First-principles data

r²SCAN predicts that orthorhombic intermetallic LaCoAl4 (Pmma) has a mean linear thermal expansion (1000 K) of 11.7 ppm/K and a mean linear thermal expansion (1300 K) of 11.9 ppm/K.
r²SCAN gives hexagonal chromium niobium sulfide (CrNb4S8) (P63/mmc) a mean linear thermal expansion (1000 K) of 10.3 ppm/K.
r²SCAN gives tetragonal hafnium germanate (HfGeO4) (I41/a) a mean linear thermal expansion (100 K) of 1.7 ppm/K, a mean linear thermal expansion (200 K) of 3.5 ppm/K, a mean linear thermal expansion (300 K) of 4.7 ppm/K, a mean linear thermal expansion (400 K) of 5.4 ppm/K, a mean linear thermal expansion (500 K) of 5.8 ppm/K and a mean linear thermal expansion (700 K) of 6.2 ppm/K.
r²SCAN+U gives orthorhombic barium nickel oxide (BaNiO2) (Cmcm) a mean linear thermal expansion (100 K) of 10.8 ppm/K, a mean linear thermal expansion (200 K) of 13.8 ppm/K, a mean linear thermal expansion (300 K) of 15.1 ppm/K, a mean linear thermal expansion (400 K) of 15.7 ppm/K, a mean linear thermal expansion (500 K) of 16.0 ppm/K and a mean linear thermal expansion (700 K) of 16.3 ppm/K.
As measured, LaSi (Pnma) has a linear thermal expansion coefficient of 8.3 10⁻⁶/K (293 to 793 K). r²SCAN gives FeB-type lanthanum monosilicide a mean linear thermal expansion (100 K) of 6.2 ppm/K, a mean linear thermal expansion (200 K) of 9.0 ppm/K, a mean linear thermal expansion (300 K) of 9.9 ppm/K, a mean linear thermal expansion (400 K) of 10.2 ppm/K, a mean linear thermal expansion (500 K) of 10.4 ppm/K and a mean linear thermal expansion (700 K) of 10.6 ppm/K.
r²SCAN gives pyrite-type magnesium peroxide a mean linear thermal expansion (100 K) of 1.7 ppm/K, a mean linear thermal expansion (200 K) of 6.3 ppm/K, a mean linear thermal expansion (300 K) of 8.8 ppm/K, a mean linear thermal expansion (400 K) of 10.0 ppm/K, a mean linear thermal expansion (500 K) of 10.7 ppm/K and a mean linear thermal expansion (700 K) of 11.4 ppm/K.
r²SCAN predicts that Ba3V2O8 (R-3m) has a mean linear thermal expansion (100 K) of 11.7 ppm/K, a mean linear thermal expansion (200 K) of 14.4 ppm/K, a mean linear thermal expansion (300 K) of 15.4 ppm/K, a mean linear thermal expansion (400 K) of 15.9 ppm/K, a mean linear thermal expansion (500 K) of 16.2 ppm/K and a mean linear thermal expansion (700 K) of 16.5 ppm/K.
r²SCAN gives tetragonal magnesium platinum arsenide (MgPt5As) (P4/mmm) a mean linear thermal expansion (100 K) of 7.1 ppm/K, a mean linear thermal expansion (200 K) of 9.2 ppm/K, a mean linear thermal expansion (300 K) of 9.8 ppm/K, a mean linear thermal expansion (400 K) of 10.0 ppm/K, a mean linear thermal expansion (500 K) of 10.1 ppm/K and a mean linear thermal expansion (700 K) of 10.3 ppm/K.
Measurements on Mo2C (β, P63/mmc) find a linear thermal expansion coefficient of 7.8 10⁻⁶/K (mean). r²SCAN predicts that trigonal dimolybdenum carbide (Mo2C) (P-31m) has a mean linear thermal expansion (100 K) of 2.9 ppm/K, a mean linear thermal expansion (200 K) of 4.7 ppm/K, a mean linear thermal expansion (300 K) of 5.6 ppm/K, a mean linear thermal expansion (400 K) of 6.1 ppm/K, a mean linear thermal expansion (500 K) of 6.4 ppm/K and a mean linear thermal expansion (700 K) of 6.7 ppm/K.
r²SCAN predicts that type-II clathrate germanium (Fd-3m) has a mean linear thermal expansion (1000 K) of 7.2 ppm/K and a mean linear thermal expansion (1300 K) of 7.2 ppm/K.
r²SCAN predicts that orthorhombic titanium diphosphide (TiP2) (Pnma) has a mean linear thermal expansion (1000 K) of 11.7 ppm/K and a mean linear thermal expansion (1300 K) of 11.8 ppm/K.
In experiments on Al4SiC4 (P63mc), the linear thermal expansion coefficient is 7.16 10⁻⁶/K (polycrystal, 295 to 1473 K). r²SCAN predicts that hexagonal Al4SiC4 (P63mc) has a mean linear thermal expansion (200 K) of 3.1 ppm/K, a mean linear thermal expansion (300 K) of 4.7 ppm/K, a mean linear thermal expansion (400 K) of 5.8 ppm/K, a mean linear thermal expansion (500 K) of 6.4 ppm/K, a mean linear thermal expansion (700 K) of 7.0 ppm/K and a mean linear thermal expansion (1000 K) of 7.4 ppm/K.
r²SCAN gives orthorhombic BaCuTe2O7 (Ama2) a mean linear thermal expansion (100 K) of 5.6 ppm/K, a mean linear thermal expansion (200 K) of 8.5 ppm/K, a mean linear thermal expansion (300 K) of 9.9 ppm/K, a mean linear thermal expansion (400 K) of 10.6 ppm/K, a mean linear thermal expansion (500 K) of 11.0 ppm/K and a mean linear thermal expansion (700 K) of 11.4 ppm/K.
r²SCAN gives cubic intermetallic TiRh3 (Pm-3m) a mean linear thermal expansion (1000 K) of 9.7 ppm/K and a mean linear thermal expansion (1300 K) of 9.8 ppm/K.
r²SCAN predicts that cubic ordered In0.75Al0.25P (P-43m) has a mean linear thermal expansion (1000 K) of 5.6 ppm/K and a mean linear thermal expansion (1300 K) of 5.6 ppm/K.
When AlSb (F-43m) is measured, the linear thermal expansion coefficient is 4.2 10⁻⁶/K (300 K). r²SCAN+rVV10 gives cubic aluminum antimonide (AlSb) (F-43m) a mean linear thermal expansion (100 K) of 0.8 ppm/K, a mean linear thermal expansion (200 K) of 3.4 ppm/K, a mean linear thermal expansion (300 K) of 4.3 ppm/K, a mean linear thermal expansion (400 K) of 4.7 ppm/K, a mean linear thermal expansion (500 K) of 4.9 ppm/K and a mean linear thermal expansion (700 K) of 5.0 ppm/K.